First-principles data

CdHg2SeO6 [P-1] by MACE-MPA-0+D3(BJ) (machine-learned potential) => mean atomic volume 16 A^3/atom; vs measured: volume 15.30 Å³/atom (diffraction)